Within HSE12s, TaZrCGe (space group P-6m2, #187) (keeping the HfZrCGe lattice) is found to have a calculated VBM–CBM gap of 0.00 eV. Within HSE06 hybrid DFT, Ge6SiC (space group P3m1) (+0.75% biaxial strain in the (0001) plane) is found to have a calculated VBM–CBM gap of 0.00 eV. Experimentally, Sr (Fm-3m) has a band gap of 0 eV (a metal, no gap). Within TPSS, body-centered cubic Sr is found to have a calculated VBM–CBM gap of 0.00 eV. Within MVS, BaMg2Sb2 (space group I4/mmm, #139) is found to have a calculated VBM–CBM gap of 1.06 eV. Ta3Pd (space group Pm-3n, #223) was studied in WC, where its calculated VBM–CBM gap equals 0.00 eV. Within HSE06 hybrid DFT, WPt3 (space group I4/mmm, #139) (at p = 5 GPa) is found to have a calculated VBM–CBM gap of 0.00 eV. Within r2SCAN meta-GGA, Sc3SeP2 (space group Immm, #71) is found to have a calculated VBM–CBM gap of 0.00 eV. CdGa4Bi4O (space group R3m, #160) was studied in BEEF-vdW, where its calculated VBM–CBM gap equals 0.00 eV. In2AlPSb2 (space group Cm, #8) (at p = 4 GPa) was studied in DFT (PBEsol), where its calculated VBM–CBM gap equals 0.55 eV. Within HSE06 hybrid DFT, BeZn3S2Se2 (space group Pm, #6) is found to have a calculated VBM–CBM gap of 2.90 eV. Within HSE06 hybrid DFT, Mo2CGe (space group R3m, #160) is found to have a calculated VBM–CBM gap of 0.00 eV. Within r²SCAN+SOC, Cu2ZnSnSeTe3 (space group Cm) (+3% biaxial strain in the (001) plane, other dimensions held) is found to have a calculated VBM–CBM gap of 0.00 eV.